{"formula": "Sr₃B₂O₆", "sg": "R3̄c", "xc": "DFT (LDA)", "remark": "doubtful: it includes the strain energy of another functional's geometry", "formation enthalpy [eV per atom]": -3.20}
{"formula": "SiGeO4", "sg": "I-4", "xc": "DFT (PBEsol)", "electron band mass [m0]": 0.55}
{"formula": "wurtzite-derived Mg₂PN₃", "case": "under uniaxial strain of -1.2% in the [010] direction", "xc": "hybrid DFT (HSE06)", "cell volume per atom [Å³ per atom]": 10.7, "expt.": "unstrained Mg2PN3 (Cmc21): volume 10.87 Å³/atom (diffraction)"}
{"formula": "VNi₄Si₅ (vanadium nickel silicide)", "sg": "P3m1", "xc": "MACE-MPA-0 (machine-learned potential)", "cell volume per atom [Å³ per atom]": 13.3}
{"formula": "Sr₃Ca₅Ni₂S₁₂ (strontium calcium nickel sulfide)", "sg": "R32", "xc": "vdW-DF3-opt2", "electron band mass [m0]": 0.54}
{"formula": "YUO₄ (yttrium uranium oxide)", "sg": "P4/mmm", "case": "+1.6% (001) biaxial strain", "xc": "DFT (PBEsol)", "remark": "doubtful", "density of states within about 0.2 eV of the Fermi energy [states/eV per atom]": 0.834, "spin polarisation near the Fermi level [%]": 97.88}
{"formula": "Al₅BNP₃As₂", "sg": "Pm", "case": "+2% (100) biaxial strain", "xc": "hybrid DFT (HSE06)", "cell volume per atom [Å³ per atom]": 18.1}
{"formula": "YSc₃InN₅ (yttrium scandium indium nitride)", "sg": "Imm2", "xc": "MACE-MPA-0 (machine-learned potential)", "formation enthalpy [eV per atom]": -1.43}